Computed values

## Ba4SiCl4 [C2/m], K_Ba defect (next to 4 Cl and 2 Si), substituted fraction x = 1/12
HSE06 results
calculated largest energy gap near the Fermi level: 0.515 eV
calculated energy gap between occupied and unoccupied states: 0.000 eV

## tetragonal InAgS2, Hf_Ag defect, substituted fraction x = 1/8
HSE06 results
calculated largest energy gap near the Fermi level: 0.984 eV
calculated energy gap between occupied and unoccupied states: 0.000 eV
experiment: undoped InAgS2 (tetragonal chalcopyrite, I-42d): band gap = 1.87 eV

## ZnCdGeO4 [Cm]
HSE06 results
calculated largest energy gap near the Fermi level: 2.214 eV
calculated energy gap between occupied and unoccupied states: 2.214 eV

## chalcopyrite GaCuS2, Ru_Cu defect, substituted fraction x = 1/10
r2SCAN+D3(BJ)-ATM results
calculated largest energy gap near the Fermi level: 1.009 eV
calculated energy gap between occupied and unoccupied states: 1.009 eV
experiment: undoped GaCuS2 (chalcopyrite, I-42d): band gap = 2.5 eV

## tetragonal MoBaO4, Ga_Mo defect, substituted fraction x = 1/8
PBEsol results
calculated largest energy gap near the Fermi level: 3.290 eV
calculated energy gap between occupied and unoccupied states: 0.162 eV
experiment: undoped MoBaO4 (scheelite, I41/a): optical gap = 4.47 eV (powder, ball-milled 30 min at 850 rpm, crystallite size 27 nm, UV-Vis absorption)

## ZnSiO3 [Ibam], Sn_Si defect, 8.33% Sn doping
GW (G0W0@r2SCAN) results
calculated largest energy gap near the Fermi level: 5.862 eV
calculated energy gap between occupied and unoccupied states: 5.862 eV

## Rb5AuO2Po [P4/mmm], neutral Rb-on-Au antisite, 36-atom cell
r2SCAN+D3(BJ) results
calculated largest energy gap near the Fermi level: 0.716 eV
calculated energy gap between occupied and unoccupied states: 0.716 eV

## SrWO4 [C2/c], Ti substituting for Sr, 1 in 4
r2SCAN results
calculated largest energy gap near the Fermi level: 3.111 eV
calculated energy gap between occupied and unoccupied states: 0.305 eV

## ZnSrB2O5 [C2], neutral Zn_i defect, 27-atom simulation cell
DD-RSH-CAM results
calculated largest energy gap near the Fermi level: 5.401 eV
calculated energy gap between occupied and unoccupied states: 5.401 eV

## AlInB2N4 [Pm], neutral V_B defect (site 1 of 2), 32-atom simulation cell
PBEsol results
remark: doubtful: the moment doesn't fit the electron count, so bands are partly filled on this k-mesh
calculated largest energy gap near the Fermi level: 1.838 eV
calculated energy gap between occupied and unoccupied states: 0.000 eV

## MoWS2Te2 [Pm]
rev-vdW-DF2 results
calculated largest energy gap near the Fermi level: 0.544 eV
calculated energy gap between occupied and unoccupied states: 0.544 eV

## AlGa3Mg2O8 [C2/m]
DD-RSH-CAM results
calculated largest energy gap near the Fermi level: 6.819 eV
calculated energy gap between occupied and unoccupied states: 6.819 eV

## TiHfGe2O8 [Pmmm], S_O defect (next to 2 Ge and 1 Ti), substituted fraction x = 1/32
r2SCANh results
calculated largest energy gap near the Fermi level: 2.534 eV
calculated energy gap between occupied and unoccupied states: 2.534 eV

## KB2TaO6 [Pmn2_1], S_O defect (site 2 of 4), substituted fraction x = 1/24
LDA results
calculated largest energy gap near the Fermi level: 2.819 eV
calculated energy gap between occupied and unoccupied states: 2.819 eV

## Bi3O4Br [P4/mmm], Ge substituting for Bi (8-fold site), 1 in 12
evGW@r2SCAN results
remark: doubtful
calculated largest energy gap near the Fermi level: 1.241 eV

## Hg3BeSe2Te2 [Pmm2], Sb_Se defect (next to 4 Hg), substituted fraction x = 1/8
HSE06 results
calculated largest energy gap near the Fermi level: 0.231 eV
calculated energy gap between occupied and unoccupied states: 0.000 eV

## K3B6O10Cl [R3m], neutral B vacancy (4-fold site), 60-atom cell
HSE06 results
calculated largest energy gap near the Fermi level: 4.311 eV
calculated energy gap between occupied and unoccupied states: 1.535 eV
total spin moment ms of the cell: 3 μ_B
largest local spin magnetic moment μ_spin: 0.578 μ_B

## Ga2In2ScN5 [Cm]
DD-r2SCANH results
calculated largest energy gap near the Fermi level: 2.455 eV
calculated energy gap between occupied and unoccupied states: 2.455 eV

## K2Pd3Te4 [Fmmm], Br substituting for Te, 1 in 16
HSE06 results
calculated largest energy gap near the Fermi level: 0.876 eV
calculated energy gap between occupied and unoccupied states: 0.000 eV

## ZrBaO3 [R-3c], Hf_Zr defect, substituted fraction x = 1/6
DSH results
calculated largest energy gap near the Fermi level: 5.938 eV
calculated energy gap between occupied and unoccupied states: 5.938 eV
experiment: undoped ZrBaO3 (Pm-3m): band gap = 5.02 eV (powder, diffuse reflectance)

## CdBa2H6 [I4/mmm]
GW (G0W0@HSE06) results
calculated largest energy gap near the Fermi level: 2.516 eV
calculated energy gap between occupied and unoccupied states: 2.516 eV

## ZnBeTe2 [I-42d]
M08-HX results
calculated largest energy gap near the Fermi level: 4.686 eV
calculated energy gap between occupied and unoccupied states: 4.686 eV

## Zn2HgS3 [R3m]
TASK results
calculated largest energy gap near the Fermi level: 1.897 eV
calculated energy gap between occupied and unoccupied states: 1.897 eV

## ZnCdMgS3 [Cm]
r2SCAN+D3(BJ)-ATM results
calculated largest energy gap near the Fermi level: 2.559 eV
calculated energy gap between occupied and unoccupied states: 2.559 eV

## Sc2PbZrO6 [Pmn21]
r2SCAN+rVV10 results
calculated largest energy gap near the Fermi level: 3.401 eV
calculated energy gap between occupied and unoccupied states: 3.401 eV

## In2Ga2SnO8 [C2/m]
DD-RSH-CAM results
calculated largest energy gap near the Fermi level: 4.611 eV
calculated energy gap between occupied and unoccupied states: 4.611 eV

## HfCaSiO5 [C2/c], Ge_Si defect, substituted fraction x = 1/4
DD-PBE0 results
calculated largest energy gap near the Fermi level: 7.609 eV
calculated energy gap between occupied and unoccupied states: 7.609 eV

## AlBiB2O6 [C2], Zn_Al defect, substituted fraction x = 1/4
r2SCAN results
calculated largest energy gap near the Fermi level: 4.254 eV
calculated energy gap between occupied and unoccupied states: 0.228 eV

## Al6GaYN8 [P-42m]
HSE06 results
calculated largest energy gap near the Fermi level: 3.929 eV
calculated energy gap between occupied and unoccupied states: 3.929 eV

## MoO2Cl2, H substituting for O (site 2 of 2) in a sheet, 1 in 8
PBEsol results
remark: doubtful: the moment doesn't fit the electron count, so bands are partly filled on this k-mesh
calculated largest energy gap near the Fermi level: 1.554 eV
calculated energy gap between occupied and unoccupied states: 0.000 eV

## WMnBaO6 [P312], neutral V_O defect, 27-atom simulation cell
HSE06 results
calculated largest energy gap near the Fermi level: 3.393 eV
calculated energy gap between occupied and unoccupied states: 3.393 eV
total spin moment ms of the cell: 11 μ_B
largest local spin magnetic moment μ_spin: 3.420 μ_B

## Ru2As3P [Pm], Re_Ru defect (next to 5 As and 1 P), substituted fraction x = 1/8
HISS results
remark: doubtful
calculated largest energy gap near the Fermi level: 0.608 eV